DFT results

CdAgBi (space group P63mc, No. 186) was studied in SevenNet-0 (machine-learned potential), where its softest optical mode frequency at q = 0 (negative if unstable) equals 30.96 1/cm.
SrCu3Zn2 (space group P6/mmm, No. 191) (cell parameters taken from SrRh3Zn2) was studied in rMS-RPBEl, where its density of states within about 0.2 eV of the Fermi energy equals 0.341 states/eV per atom.
LaFeCo2 (space group R-3m, No. 166) was studied in SevenNet-0 (machine-learned potential), where its bulk modulus B0 equals 73 GPa.
Within HISS+SOC, VPt2 (space group I4/mmm, No. 139) is found to have a V/N of 14.4 Å³ per atom. Experiment gives VPt2 (Immm) a volume of 14.39 Å³/atom (diffraction).